Calculated properties

According to derived from a Pourbaix diagram (r2SCAN+U, with tabulated energies of ions and oxides), Li2NiMn3O8 in P4_332, No. 212 has a largest driving force per Mn atom to decompose in water at pH 14 from 0.6 to 1.5 V of 0.53 eV.